Computed values

Crystal, Space group, Case, Method, Remark, Result, measured
TaS2, -, "2D form, +1% biaxial strain in its plane", GGA-PBEsol, -, lowest Γ-point phonon frequency excluding acoustic modes (imaginary reported as negative) 220.4 cm-1, -
Ag3CuBr4, R-3m, -, GGA-PBE, -, lowest Γ-point phonon frequency excluding acoustic modes (imaginary reported as negative) -36.36 cm-1, -
monoclinic CaMgH4, P21/m, -2.25% biaxial strain in the (010) plane, PET-OMat-S (machine-learned potential), -, lowest Γ-point phonon frequency excluding acoustic modes (imaginary reported as negative) 105.7 cm-1, -
tetragonal Pb3Hf2TiO9, P4/mmm, -, MACE-MPA-0 (machine-learned potential), -, lowest Γ-point phonon frequency excluding acoustic modes (imaginary reported as negative) -210.6 cm-1, -
In3P2As, Imm2, -, DFT-LDA, -, lowest Γ-point phonon frequency excluding acoustic modes (imaginary reported as negative) 57.12 cm-1, -
trigonal Se, P3121, "+3% biaxial strain in the (0001) plane, other dimensions held", DFT-LDA, doubtful: it relaxed to a cell whose proportions differ from the given one's by over 8%, lowest Γ-point phonon frequency excluding acoustic modes (imaginary reported as negative) 123.4 cm-1, -
hexagonal WN, P-6m2, +0.5% uniaxial strain along [1-100], PET-OMat-S (machine-learned potential), -, lowest Γ-point phonon frequency excluding acoustic modes (imaginary reported as negative) 323.8 cm-1, -
orthorhombic FeAsCl, Pmn21, at 5 GPa, GGA-PBEsol, -, lowest Γ-point phonon frequency excluding acoustic modes (imaginary reported as negative) 140.9 cm-1, -
Sr2TiNbO6, P4/mmm, -, SevenNet-0 (machine-learned potential), -, lowest Γ-point phonon frequency excluding acoustic modes (imaginary reported as negative) 77.74 cm-1, -
trigonal GaAl2N3, P3m1, -, GGA-PBEsol, -, lowest Γ-point phonon frequency excluding acoustic modes (imaginary reported as negative) 144.6 cm-1; mean electronic dielectric constant ε∞ 4.982; mean long-wavelength refractive index 2.232; birefringence Δn (ne − no) -0.004, "GaAl2N3 (alloy, P63mc): refractive index = 2.176 (film, in the basal plane, prism coupling at 632.8 nm)"
hexagonal TaWMoAs3, P-6m2, -, PET-OMAD-S (machine-learned potential), -, lowest Γ-point phonon frequency excluding acoustic modes (imaginary reported as negative) 56.30 cm-1, -
trigonal LiPO2, P3m1, -, SevenNet-0+D3(BJ) (machine-learned potential), -, lowest Γ-point phonon frequency excluding acoustic modes (imaginary reported as negative) -313.0 cm-1, -
monoclinic HfGe3Si2N8, Pm, -, PET-MAD-S 1.6 (machine-learned potential), -, lowest Γ-point phonon frequency excluding acoustic modes (imaginary reported as negative) 61.61 cm-1, -
InGa2Al3N6, P3m1, -1.6% biaxial strain in the (10-10) plane, GGA-PBE, -, lowest Γ-point phonon frequency excluding acoustic modes (imaginary reported as negative) 65.98 cm-1; mean electronic dielectric constant ε∞ 5.499; mean long-wavelength refractive index 2.345, -
orthorhombic SiS2, Ibam, -, PET-MAD-S 1.6+D3(BJ) (machine-learned potential), -, lowest Γ-point phonon frequency excluding acoustic modes (imaginary reported as negative) 79.03 cm-1, -
orthorhombic Mn3CuZn4, Cmmm, -, PET-OMat-S (machine-learned potential), -, lowest Γ-point phonon frequency excluding acoustic modes (imaginary reported as negative) 90.69 cm-1, -
tetragonal ordered Sn0.25Si0.75, P-4m2, -, GGA-PBEsol, -, lowest Γ-point phonon frequency excluding acoustic modes (imaginary reported as negative) 88.47 cm-1, -
hexagonal LuH2Cl, P6/mmm, on the lattice of YH2Cl, GGA-PBEsol, -, lowest Γ-point phonon frequency excluding acoustic modes (imaginary reported as negative) 46.27 cm-1, -
TiO2, Fd-3m, +3% biaxial strain in the (001) plane, GGA-PBE, -, lowest Γ-point phonon frequency excluding acoustic modes (imaginary reported as negative) 63.22 cm-1; mean electronic dielectric constant ε∞ 3.253; mean long-wavelength refractive index 1.804; birefringence Δn (ne − no) -0.075, "unstrained TiO2 (phase not stated): refractive index = 2.71 (average index); unstrained TiO2 (rutile, P42/mnm): electronic permittivity = 7.37 (weighted mean over directions), size of the birefringence = 0.287 (visible)"
tetragonal ordered Hg0.8Cd0.2Se0.2Te0.8, I-4, -, Stillinger-Weber (force field), -, lowest Γ-point phonon frequency excluding acoustic modes (imaginary reported as negative) 52.52 cm-1, -
cubic Laves phase Au2Pb, -, -, GGA-PBEsol, -, lowest Γ-point phonon frequency excluding acoustic modes (imaginary reported as negative) -26.40 cm-1, -
BaPbZrHfO6, Pmmm, -, MACE-MPA-0 (machine-learned potential), -, lowest Γ-point phonon frequency excluding acoustic modes (imaginary reported as negative) -101.5 cm-1, -
orthorhombic Li2PNO2, Cmc21, +2% biaxial strain in the (010) plane, r²SCAN, -, lowest Γ-point phonon frequency excluding acoustic modes (imaginary reported as negative) 197.2 cm-1; mean electronic dielectric constant ε∞ 2.836; mean long-wavelength refractive index 1.684, -
rhombohedral ordered Mg0.25Cd0.5Zn0.25Se, R3m, -, SevenNet-0 (machine-learned potential), -, lowest Γ-point phonon frequency excluding acoustic modes (imaginary reported as negative) 31.11 cm-1, -